First-principles data

compound & space group & system & measured & method & remark & result \\
\hline
BiPFe$_2$O$_6$ & R3m, No. 160 & FM & - & PBE+U & - & total magnetic moment per atom 1.00 μB/atom \\
Cd$_2$BeSSe$_2$ & I$\bar{4}$m2, No. 119 & - & - & PBE & - & orientationally averaged effective hole mass (harmonic average) 0.290 mₑ; G$_{Hill}$ 22.79 GPa; Hill Young's modulus E$_H$ 60.19 GPa; elastic modulus C$_{11}$ 88.45 GPa; elastic modulus C$_{12}$ 27.45 GPa \\
CsN$_2$ & I4/mmm, No. 139 & fixed CsO$_2$ cell & - & PET-OMAD-S (machine-learned potential) & without LO-TO splitting & ω$_{max}$(Γ) 1939 cm^-1 \\
NaYAsBr & R3m, No. 160 & at 4 gigapascals & - & LDA (VWN) & - & computed direct gap E$_g$,dir 1.827 eV \\
Sr$_2$ZrSnO$_6$ & Pmm2, No. 25 & - & - & PBE & - & ΔH$_f$ -2.74 eV atom⁻¹ \\
CoSi & Pmmn, No. 59 & - & CoSi (FeSi type, P213): density = 6.506 g/cm³ & PBEsol & - & cell length a 2.705 angstrom; b 3.393 angstrom; cell parameter along the c axis 4.742 angstrom; mass density 6.640 g cm⁻³; average nearest-neighbor distance ⟨d$_{NN}$⟩ 2.322 angstrom; shortest distance between cobalt and a neighbouring atom 2.322 angstrom \\
KCo$_2$In$_9$ & P6/mmm, No. 191 & - & a = 8.791, c = 4.236 Å (293 K, diffraction) & r2SCAN & - & cell length a 8.759 angstrom; cell parameter along the c axis 4.236 angstrom; mass density 7.023 g cm⁻³; average nearest-neighbor distance ⟨d$_{NN}$⟩ 2.787 angstrom; smallest first-neighbour distance of potassium 3.820 angstrom; longest K–X distance (X = first-shell neighbor) 4.380 angstrom \\
LaYAl$_2$S$_6$ & R32, No. 155 & (0001) plane strained biaxially by +2.4%, remaining dimensions unchanged & - & PBEsol & - & computed direct gap E$_g$,dir 1.316 eV \\
PbGeSSe & Pmc2$_1$, No. 26 & - & - & PBEsol & - & orientationally averaged effective hole mass (harmonic average) 0.826 mₑ \\
wurtzite BP & P63mc & at 2.5 GPa & BP (cubic, F-43m) at ambient pressure: static permittivity = 11 (298 K) & LDA & - & static ε$_r$ 9.3 \\
BaPdF$_4$ & I4/mcm, No. 140 & (110) in-plane biaxial strain of -2.25% & - & HSE06@PBE & - & computed E$_{gap}$ 3.43 eV \\
4H-SiC & P63mc & +1.5% biaxial strain in the (0001) plane & unstrained SiC (4H, P63mc): hole mass = 1 m_e (density-of-states) & RPBE & - & orientationally averaged effective hole mass (harmonic average) 0.506 mₑ; elastic strain energy 8.310 meV/atom; direction-averaged in-plane stress σ$_{ip}$ (positive for tension) 8.027 GPa \\